Computed values

rhombohedral Ta2Mo2O11 in R-3m, +2.25% [11-20] uniaxial strain | PBE+D3(BJ) | electron effective mass m* 0.71 m_e
Pb2SO5 in C2/m, -3% uniaxial strain along [010], other dimensions held | DFT-PBE | avg. NN distance r_NN 1.806 Å | minimum distance from Pb to its nearest neighbors 2.305 Å | distance from Pb to its farthest first-shell neighbor 2.798 Å
rhombohedral Al2PAs in R3m | PBE+D4 | lowest zone-centre optic mode frequency (negative when imaginary) 88.33 cm⁻¹
tetragonal Ga4Al3As6Sb in I-4m2 | PBE+D3 | hole effective mass (harmonic mean over directions) 0.120 m_e
tetragonal Cs2ScTa2O8 in P4/mmm | DFT-r2SCAN | density of states within about 0.4 eV of the Fermi energy 0.382 states/eV per atom
rhombohedral K5Cl3Br2 in R-3m, under +3.6% shear between [0001] and [11-20] | WC | hole effective mass (harmonic mean over directions) 2.071 m_e
monoclinic SnSiO4 in C2 | DFT-PBE | computed E_g^dir 2.583 eV
orthorhombic Ag3Cu2NiSn2 in Amm2 | DFT-r2SCAN | density of states within about 0.2 eV of the Fermi energy 0.390 states/eV per atom
monoclinic YGaAlN3 in Cm, -1.5% [100] uniaxial strain | MACE-MPA-0 (machine-learned potential) | strain energy 1.526 meV/atom | uniaxial stress (tension positive) -2.480 GPa
cubic AgAu2Ga in F-43m | DFT-PBEsol (remark: without LO-TO splitting) | top zone-centre optical mode 135 cm⁻¹
rhombohedral Sn3Si4Ge7 in R3m, ordered, space group R3m, 43% unlike pairs | GFN1-xTB (tight binding) | total energy with respect to the R3m configuration with 29% unlike-atom pairs -11.30 meV/atom
NbSe2, nanosheet | DFT-r2SCAN | computed VBM–CBM gap 0.00 eV
Ni3Ag3Sn2 in R3m, at 20 GPa | DFT-PBEsol | density of states within about 0.2 eV of the Fermi energy 0.423 states/eV per atom
α-SnO in P4/nmm | LAK (remark: doubtful: the gap is so narrow that the bands may be crossed or inverted) | computed E_g^dir 2.275 eV [measured: smallest direct gap 2.27 eV]
orthorhombic MnGeP3 in Pnma | DFT-PBE | magnetic moment per atom 0.00 μB/atom
B20 MnSi in P2_13, -1.5% isotropic strain within the (001) plane | vdW-DF-cx | magnetic moment per atom 0.46 μB/atom [measured: unstrained MnSi (cubic B20, P213): saturation moment per atom 0.2 μB (single crystal, SQUID magnetometry)]